DFT results

MgZnSi2O6 (I222)
functional: SevenNet-0 (machine-learned potential)
polycrystalline transverse sound velocity: 3.373 km/s
elastic-constant Debye temperature T<sub>D</sub>: 465.5 K

SnSi3 (P3m1), (11-20) surface, 8.1 Å film, hydrogen-capped
functional: DFT-HSE06
conduction band minimum below the vacuum level: 2.99 eV

GeSiS2O2 (C2)
functional: DFT-PBEsol
formation energy from the elements: -1.32 eV atom⁻¹

tetragonal Si<sub>2</sub>CGe (P-4m2), (100) face, 8.7 Å film
functional: DFT-PBEsol
avg. NN distance r<sub>NN</sub>: 2.053 Å
distance between the top and bottom atomic planes of the slab: 8.484 Å
minimum nearest-neighbour distance: 1.834 Å

TiO2(B) (C2/m), (110) surface, 3.6 Å film
functional: DFT-PBEsol
avg. NN distance r<sub>NN</sub>: 1.812 Å
distance between the top and bottom atomic planes of the slab: 2.938 Å
minimum nearest-neighbour distance: 1.778 Å

orthorhombic In<sub>2</sub>SeS (Pmn2<sub>1</sub>), (100) face, 4.0 Å film
functional: RPBE
remark: doubtful: it includes the strain energy of another functional's geometry
surface energy γ: -0.09 J/m2

hcp cobalt metal (P6<sub>3</sub>/mmc)
functional: SevenNet-l3i5 (machine-learned potential)
V/N: 10.8 Å3/atom
observed: volume = 11.08 Å³/atom (diffraction)

MnP-type zirconium monotelluride, (010) face, 7.5 Å film
functional: DFT-PBEsol
avg. NN distance r<sub>NN</sub>: 2.802 Å
distance between the top and bottom atomic planes of the slab: 6.138 Å
minimum nearest-neighbour distance: 2.768 Å

tetragonal PtNiAl<sub>2</sub> (I4/mmm), Au replacing Pt, 1 in 8
functional: DFT-PBEsol
substitutional energy: 1.42 eV

trigonal AuCuSnBi (P3m1), (11-20) face, 6.7 Å film
functional: PET-MAD-S 1.6 (machine-learned potential)
surface energy γ: 0.66 J/m2

B2 cobalt monoaluminide, (110) face, 5.9 Å film
functional: DFT-PBEsol
work function φ: 4.93 eV

zinc tin antimonide, (110) slab, about 9 Å thick
functional: PBE+D3
conduction band minimum below the vacuum level: 4.42 eV

hexagonal Ta<sub>2</sub>NbN<sub>3</sub> (P-6), W replacing Nb, 1 in 6
functional: DFT-PBE
substitutional energy: 2.50 eV

tetragonal VAu<sub>4</sub> (I4/m), (110) face, 9.2 Å film
functional: DFT-PBE
theoretical VBM–CBM gap: 0.00 eV

hexagonal manganese diboride (P6/mmm), neutral N in an interstitial position, 24-atom cell, B-rich
functional: DFT-PBEsol
energy of formation: 4.87 eV

orthorhombic Fe<sub>2</sub>CoPt (Cmcm), (001) face, 6.1 Å film
functional: DFT-r2SCAN
D(E) averaged from about 0.2 eV below to about 0.2 eV above E<sub>F</sub>: 0.439 states/eV per atom
DOS spin polarization near E<sub>F</sub>: -48.45 %
max. atomic spin moment m<sub>s</sub>: 3.294 μB

tetragonal tin(IV) oxide (I-4), (100) face, 10.0 Å film
functional: DFT (LDA)
remark: doubtful: it includes the strain energy of another functional's geometry
surface energy γ: -0.04 J/m2

rhombohedral ZrTiCS (R3m)
functional: PET-MAD-S 1.6 (machine-learned potential)
lowest Γ-point phonon frequency excluding acoustic modes (imaginary reported as negative): 195.0 cm^-1

θ-CuGa2 (P4/mmm), neutral Ga interstitial, 24-atom cell
functional: DFT-PBEsol
D(E) averaged from about 0.4 eV below to about 0.4 eV above E<sub>F</sub>: 0.263 states/eV per atom

tetragonal tin(II) oxide, N replacing O, 1 in 16
functional: r²SCAN+D3(BJ)
cell parameter a: 3.779 Å
c lattice constant: 4.747 Å
mean dopant-site bond length (CN = 4): 2.154 Å
change in average atomic volume: -1.583 %

hexagonal Nb<sub>5</sub>VN<sub>6</sub> (P-6)
functional: BLYP
V/N: 11.7 Å3/atom

C14 ZrAl2 (P63/mmc), (10-10) surface, 4.6 Å film
functional: MS2
D(E) averaged from about 0.2 eV below to about 0.2 eV above E<sub>F</sub>: 0.820 states/eV per atom

monoclinic HfTiSe<sub>2</sub>Te<sub>2</sub> (P2/m), I replacing Se, 1 in 8
functional: optB88-vdW
substitutional energy: 0.16 eV

tetragonal CeRuPO (P4/nmm)
functional: DFT-PBE
net magnetization: 0.16 Bohr magnetons per atom
observed: saturation moment per atom = 0.3 μB (tetragonal ZrCuSiAs type, single crystal, in a saturating field, in the basal plane, magnetization)